Simulation summary

1. InB3Sb2As2 (space group Amm2): HSE12s volume 19.1 Å³ per atom
2. NbLu2KO6 (space group C2/m): MACE-MPA-0 (machine-learned potential) volume 13.8 Å³ per atom
3. NbTaN2 (space group Pmm2): r²SCAN volume 10.8 Å³ per atom
4. In5P4Sb (space group Cm): GFN1-xTB (tight binding) volume 27.8 Å³ per atom
5. Hg3Te2Cl2 (space group I2_13): vdW-DF-cx volume 27.3 Å³ per atom [experiment: volume = 29.01 Å³/atom (diffraction)]
6. ferroelectric LN, -0.5% biaxial strain in the (11-20) plane: PET-OMat-S (machine-learned potential) volume 11.0 Å³ per atom [experiment: unstrained LiNbO3 (R3c): volume = 10.63 Å³/atom (293 K, diffraction)]
7. Zn4HgSTe4 (space group I-4): Stillinger-Weber (force field) volume 27.5 Å³ per atom
8. Cs2SeI4 (space group I4/mmm), -1.5% biaxial strain in the (001) plane: PBEsol volume 48.5 Å³ per atom